| formula | symmetry | system | functional | remark | ΔHf [eV atom⁻¹] | experimental value |
|---|---|---|---|---|---|---|
| VTe2 | P-3m1 | - | rVV10 | - | -0.23 | - |
| Ta2MoWN2 | P21/m | 2 + 2 superlattice | DFT (r2SCAN) | - | -0.86 | - |
| YAgTe2 | P-3m1 | - | SCAN | doubtful: it includes the strain energy of another functional's geometry | -1.01 | - |
| LaRhPdBiAs | P4/nmm | - | vdW-DF-C09 | doubtful: it includes the strain energy of another functional's geometry | -0.77 | - |
| VMoWSi3C6 | P3m1 | 2 + 2 superlattice | hybrid DFT (HSE06) | doubtful: it includes the strain energy of another functional's geometry | 0.20 | - |
| TaRhCu | I4mm | - | PET-OMAD-S (machine-learned potential) | - | -0.32 | - |
| Ta2Pd | P4/nmm | - | revTPSS | - | -0.25 | - |
| Mg2ZrTiO6 | R3 | 2 + 2 superlattice | SevenNet-l3i5 (machine-learned potential) | - | -2.98 | - |
| ZrTiTa2Co2 | Cmmm | 1 + 1 superlattice | MACE-MPA-0 (machine-learned potential) | - | -0.25 | - |
| RuCoCuGa | P4mm | - | DFT (PBEsol) | - | 0.05 | - |
| Zr3Ta3Ir2 | R32 | - | DFT (PBEsol) | - | -0.42 | - |
| Sn2CdGeSeSTe2 | Pm | 2 + 2 superlattice | r2SCAN+rVV10 | - | -0.32 | - |
| BaSrLa2N2O2 | R3m | 2 + 2 superlattice | hybrid DFT (HSE06) | - | -2.03 | - |
| V2CGe MAX phase | - | - | hybrid DFT (HSE06) | doubtful: it includes the strain energy of another functional's geometry | -0.60 | - |
| Nb2ZrTiSi4 | Pm | - | DFT (r2SCAN) | - | -0.74 | - |
| ZrNb2Cd | P4_2/mmc | - | hybrid DFT (HSE06) | - | 0.15 | - |
| KNaCu2TeSe | P3m1 | 1 + 1 superlattice | optB88-vdW | - | -0.61 | - |
| Cd2TeSSe4 | C2/m | 2 + 2 superlattice | SevenNet-0 (machine-learned potential) | - | -0.12 | - |
| AuRhS2 | P2/c | - | DFT (LDA) | doubtful: it includes the strain energy of another functional's geometry | -0.44 | - |
| Ta4ReWMnCr | Pmm2 | 3 + 3 superlattice | DFT (PBEsol) | - | -0.18 | - |
| BaSrMg4Cu2In2 | P4mm | 1 + 1 superlattice | hybrid DFT (HSE06) | doubtful: it includes the strain energy of another functional's geometry | -0.18 | - |
| hexagonal MgB2 | - | - | TM | - | -0.15 | formation enthalpy = -0.1923 eV/atom (calorimetry) |
| Ba2Mg2BiSbH2 | P2_1/m | 2 + 2 superlattice | PET-OMat-S (machine-learned potential) | - | -0.66 | - |
| HfZrRh2Pd2Ag2 | Pmmm | 1 + 1 superlattice | DFT (r2SCAN) | - | -0.61 | - |